Calculated properties

K2Fe2AlGaH12 (C2), +3% biaxial (001) strain at constant perpendicular cell length | DFT-PBEsol | energy relative to the unstrained cell: 5.052 meV/atom | mean in-plane stress, positive in tension: 2.921 GPa
Sn6GeSi3 (R3m) | PET-OMAD-S (machine-learned potential) | shear modulus (Hill average): 19.05 GPa | Young's modulus (Hill average): 50.78 GPa | elastic constant C11: 79.28 GPa | elastic constant C12: 35.07 GPa | elastic constant C13: 33.08 GPa | elastic constant C33: 95.79 GPa
Fe-Co-Pt-Ni compound Fe4Co2PtNi3 (Amm2), at 3 gigapascals | DFT-PBEsol | density of states within about 0.2 eV of the Fermi level: 0.805 states/eV per atom | spin polarisation near the Fermi level: -36.34 % | largest spin moment on one atom: 2.684 μB
Rh-Al compound Rh2Al3 (P-3m1) | TPSS | calculated band gap: 0.00 eV
ZnGa2Se4 (zinc selenogallate) (Fd-3m) | DFT-r2SCAN | volume: 21.9 Å³/atom
Mg6Te5Se (C2/m) | SevenNet-l3i5 (machine-learned potential) | volume: 25.7 Å³/atom
cubic BaNbO3, -2% biaxial strain parallel to (110) | DFT-r2SCAN | volume: 13.5 Å³/atom; vs measured: unstrained BaNbO3 (Pm-3m): volume 13.18 Å³/atom (diffraction)
KIBr2 (P63/mmc) | M08-HX | calculated band gap: 5.48 eV
zirconium sulfide Zr3S (P6322) | DFT-PBEsol | bulk modulus: 120 GPa
NiCo2Ir2ZnGa2 (P4mm) | MACE-MPA-0 (machine-learned potential) | shear modulus (Hill average): 73.93 GPa | Young's modulus (Hill average): 196.6 GPa | elastic constant C11: 324.1 GPa | elastic constant C12: 91.65 GPa | elastic constant C13: 162.6 GPa | elastic constant C33: 245.5 GPa
barium copper bismuth antimonide Ba2Cu2BiSb (P-4m2) | BEEF-vdW | formation energy: -0.48 eV/atom
Mo2ReS3Se3 (Cm) | HSE06+D3(BJ) | calculated band gap: 0.00 eV
Ag-Cu-Sn compound AgCuSn (I4/mmm) | MS-PBEl | volume: 18.1 Å³/atom
L12 AuCu3 (Pm-3m) | WC | density of states within about 0.2 eV of the Fermi level: 0.281 states/eV per atom | shear modulus (Hill average): 52.65 GPa | Young's modulus (Hill average): 142.9 GPa | elastic constant C11: 202.4 GPa | elastic constant C12: 148.2 GPa | elastic constant C44: 82.02 GPa; vs measured: C11 190.7 GPa (single crystal), C12 138.3 GPa (single crystal), C44 66.3 GPa (single crystal); AuCu3 (fcc, Fm-3m): Young's modulus 114.74 GPa (polycrystal)
tungsten silicide WSi (P4/nmm) | DFT-r2SCAN | lattice constant a: 3.170 Å | lattice constant c: 5.581 Å | density: 12.55 g/cm³ | mean distance to the nearest neighbour: 2.568 Å
AuSe2Br6 (P-1), at 1 GPa | rev-vdW-DF2 | density of states within about 0.2 eV of the Fermi level: 0.312 states/eV per atom
P (elemental phosphorus) (P2/m) | HSE06+D3(BJ) | volume: 18.1 Å³/atom; vs measured: P (Cmce): volume 19.03 Å³/atom (293 K, diffraction)
niobium chromium aluminum boride Nb3CrAl2B2 (P3m1) | DFT (LDA) | volume: 13.8 Å³/atom
In5GeS4 (I4/m) | DFT-r2SCAN | density of states within about 0.2 eV of the Fermi level: 0.238 states/eV per atom
In2O3 (C2/m), +3% biaxial strain in the (001) plane | GW (G0W0 from r2SCAN) | calculated band gap: 1.72 eV; vs measured: unstrained In2O3 (cubic, Ia-3): band gap 2.6 eV (indirect, forbidden)
Nb-Ir compound Nb5Ir7 (Pmm2), uniaxial strain ∥ [010]: +2.4% | rMS-RPBEl | density of states within about 0.4 eV of the Fermi level: 0.805 states/eV per atom
Sr4RhAg3 (R-3m), on the lattice of Ca4RhAg3 | DFT-r2SCAN | bulk modulus: 72 GPa
Pb3HgSSe3 (Pm), using the Cd3HgSSe3 cell parameters | DFT-HSE06 | calculated smallest direct gap: 1.025 eV | median energy of the optical transitions: 3.987 eV
cesium potassium oxide CsKO2 (C2/c) | sX-LDA | calculated smallest direct gap: 3.240 eV